Simulation summary

| Crystal | Symmetry | Case | experiment | Method | Cell volume per atom [A^3/atom] |
|---|---|---|---|---|---|
| InSiPS$_2$ | P6$_3$mc, #186 | - | - | r2SCAN+rVV10 | 23.9 |
| Au2IrO3 | P6/mmm | - | - | r2SCAN | 15.0 |
| tetragonal spinel CuRh$_2$O$_4$ | - | - | volume 10.76 Å³/atom (295 K, diffraction) | r2SCANh | 10.7 |
| AlSnN | P3m1 | - | - | r2SCAN+rVV10 | 15.8 |
| Y2TaO5 | P-1 | - | - | r2SCAN | 14.2 |
| monoclinic tungsten dioxide | P2$_1$/c, #14 | spin polarization neglected | WO2 (P21/c): volume 11.09 Å³/atom (diffraction) | r2SCAN | 11.1 |
| MgSi$_5$ | P4/nmm, #129 | - | - | r2SCAN | 17.3 |
| CaCd$_7$Al$_4$As$_4$S$_8$ | R3m, #160 | - | - | r2SCAN+rVV10 | 24.5 |
| MnSc$_2$HfSe$_6$ | P$\bar{1}$, #2 | - | - | r2SCAN+rVV10 | 23.5 |
| Ba3InN3 | P4/nmm | - | - | r2SCAN | 26.1 |
| NiGaTe$_2$ | P3m1, #156 | - | - | r2SCAN+rVV10 | 23.8 |
| Co$_2$IrSn | P3m1, #156 | - | - | r2SCAN | 15.2 |
| ZnBe3P2N6 | P1 | - | - | r2SCAN | 8.4 |
| Au3SeF | P-1 | - | - | r2SCAN+rVV10 | 18.9 |
| Bi$_2$ZrO$_5$ | P2$_1$/c, #14 | - | - | r2SCAN+rVV10 | 14.5 |
| FeZrF$_7$ | C2/m, #12 | - | - | r2SCAN+U+rVV10 | 12.5 |
| manganese arsenide (MnAs) | Fm$\bar{3}$m, #225 | - | MnAs (Pnma): volume 16.73 Å³/atom (diffraction) | r2SCAN | 17.9 |
| Sr$_4$Ti$_4$O$_{11}$ | Amm2, #38 | - | - | r2SCAN | 12.6 |
| SrRhN$_2$ | P4/mmm, #123 | - | - | r2SCAN | 17.6 |
| bismuth oxide (Bi$_2$O$_3$) | P31c, #159 | - | Bi2O3 (P-421c): volume 16.88 Å³/atom (diffraction) | PBEsol | 15.4 |
| LaMnHfO$_5$ | C2, #5 | - | - | r2SCAN+U | 12.1 |
| CsCl-type iron rhodium | - | - | volume 13.41 Å³/atom (diffraction) | r2SCAN | 13.4 |
| Be$_3$SiB$_2$ | P4$_2$/nmc, #137 | - | - | r2SCAN | 8.6 |
| Sc3AsSe6 | C2/m | - | - | r2SCAN+rVV10 | 25.1 |